First-principles data

BiHBr2 in P63/mmc, #194
functional: r2SCAN+D3(BJ)
theoretical band-gap energy: 1.26 eV

CsZnAs in P63/mmc, #194
functional: DFT-PBEsol
Debye characteristic temperature from elastic data: 223.4 K

LaPtI in P-3m1, #164, +1.5% (0001) biaxial strain
functional: rVV10
ΔE vs. the undeformed cell: 2.701 meV atom⁻¹
⟨σ∥⟩ (tension positive): 0.858 GPa

Ru2AuAl3 in Cmmm, #65
functional: DFT-PBEsol
formation enthalpy: -0.65 eV/atom

Hf2B3C in Imm2, #44, in the unit cell of Y2B3C
functional: DFT-r2SCAN
remark: without LO-TO splitting
maximum zone-center phonon frequency (no LO-TO splitting): 729 cm⁻¹

Ag2LaSi2 in P4/mmm, #123
functional: WC
volume per atom: 19.5 Å³/atom
expt.: Ag2LaSi2 (I4/mmm): volume = 19.63 Å³/atom (diffraction)

BeNaAgSiSe4 in I-4
functional: DFT (LDA)
remark: doubtful
hole conductivity effective mass (directional harmonic mean): 1.089 m₀

Hf2N2S in Immm, #71, ε_[010] = -3.6%, uniaxial
functional: DFT-PBEsol
uniaxial stress (tension positive): -8.493 GPa

CoSi2N2S2 in C2/m, at 2 GPa
functional: rVV10
remark: without LO-TO splitting
maximum zone-center phonon frequency (no LO-TO splitting): 904 cm⁻¹

SrPdGa3 in I4mm, on the lattice of SrPdAl3
functional: DFT-HSE06
density of states within about 0.2 eV of the Fermi energy: 0.335 states/eV per atom

Cu3Zn2Al in Cmmm
functional: DFT-PBEsol
lowest ω_opt(Γ) (< 0 if imaginary): 31.77 cm⁻¹

InTeS in Cmcm, #63
functional: DFT-PBEsol
lowest ω_opt(Γ) (< 0 if imaginary): -61.19 cm⁻¹